Formula & Symmetry & System & Method & Remark & Result & experiment \\
\hline
FeCo6Si3 & No. 11 & - & r²SCAN & - & ΔEf -0.3 eV per atom & - \\
B1 yttrium monotelluride & - & - & r2SCAN+rVV10 & - & volume 29 Å³ per atom & volume = 28.30 Å³/atom (diffraction) \\
(100)-oriented CaRh3P2 surface & No. 12 & - & r²SCAN & - & E_surf 1.4 J m⁻² & - \\
(11-2)-oriented RuSi15B8P8 surface & No. 5 & - & r²SCAN & perhaps lowered by a distortion & E_surf 1.7 J m⁻² & - \\
(13-4)-oriented MgCd7Al8Sb8Te8 surface & No. 1 & - & r²SCAN & - & E_surf 0.4 J m⁻² & - \\
Mn2CoAl & No. 216 & neutral Co monovacancy (V_Co), at the Co-rich extreme & r²SCAN & - & E_f 1.4 eV & - \\
Zr2O & No. 162 & - & r2SCAN+rVV10 & - & calculated bandgap energy 0.0 eV & - \\
(001)-oriented tetragonal yttrium pyrogermanate surface & - & - & r²SCAN & - & semilocal ionization energy 6.49 eV; electron affinity at the semilocal level 1.79 eV & - \\
orthorhombic Ni4B3 & - & - & GGA-PBEsol & - & bulk modulus K 283 GPa & - \\
In10Sn2O19 & Cmc21 & - & HSE06 & - & calculated bandgap energy 2.5 eV & - \\
NiGeTeO6 & No. 102 & - & r2SCAN+U+rVV10 & - & ΔEf -1.5 eV per atom & - \\
Sc6MoO12 & R-3 & - & r2SCANh & - & volume 11 Å³ per atom & - \\
CdGaSbS & Pmn21 & (010) surface & r2SCAN+rVV10 & - & IP 4.6 eV & - \\
LiNb2O5 & No. 63 & - & HSE06 & - & ΔEf -2.6 eV per atom & - \\
(110)-oriented Cu2C3S3 surface & No. 2 & - & r²SCAN & - & E_surf 0.2 J m⁻² & - \\
(001)-oriented CaCu4Ag surface & No. 65 & - & r²SCAN & - & E_surf 1.3 J m⁻² & - \\
In2Sn3S7 & P21/m & - & HSE06 & - & calculated bandgap energy 1.0 eV & - \\
Y36WMo5O72 & P-1 & - & r²SCAN & - & volume 13 Å³ per atom & - \\
Ti7VN8 & No. 225 & - & GGA-PBEsol & - & total magnetic moment per atom 0.0 μ_B/atom & - \\
Ti8C2N3 & No. 12 & - & r²SCAN & - & shear modulus G 111 GPa; Young's modulus (Y) 278 GPa & - \\
Sr3ZnNb2O9 & P-3m1 & - & G0W0 from r2SCAN (with r2SCAN's spin-orbit coupling added) & - & calculated smallest direct gap from G0W0 with spin-orbit coupling 5.08 eV; calculated energy difference between the lowest direct and fundamental quasiparticle gaps (G₀W₀ including spin–orbit coupling) 0.27 eV & - \\
Sr7MgAl16Si16O64 & No. 1 & without spin polarization & r²SCAN & - & crystallographic density Dx 3.02 g cm⁻³; cohesion energy 6.39 eV per atom & - \\
(112)-oriented DyRh2P2 surface & No. 129 & - & r²SCAN & - & E_surf 1.0 J m⁻² & - \\
maximum microcline (KAlSi3O8) & - & neutral O monovacancy (V_O) & r²SCAN & - & net magnetic moment of the vacancy supercell relative to the pristine supercell 0.00 μ_B & - \\
Cu3Nb2O8 & P-1 & (01-1) surface & GGA-PBEsol & - & E_surf 0.6 J m⁻² & - \\
Sr8ZrTi7O24 & No. 107 & - & r²SCAN & - & ΔEf -3.5 eV per atom & - \\
BaHgGeTe4 & Ama2 & (311) surface & r²SCAN & - & E_surf 0.3 J m⁻² & - \\
MgHfN2 & No. 141 & Mn incorporated on the Hf sublattice (Mn_Hf) & r2SCAN, against HSE06's band edges & - & acceptor level above the VBM 1.40 eV; deepest defect level measured from the nearest band edge 0.38 eV & - \\
InAsS4 & No. 82 & - & r2SCAN+rVV10 & - & shear modulus G 12 GPa; Young's modulus (Y) 31 GPa & - \\
ZrNb5C5 & C2/m & (010) surface & GGA-PBEsol & - & E_surf 1.9 J m⁻² & - \\
Rb3OCl & No. 62 & - & HSE06 & - & calculated direct band gap 2.80 eV & - \\
Ta4GaB & No. 63 & - & r²SCAN & - & bulk modulus K 217 GPa & - \\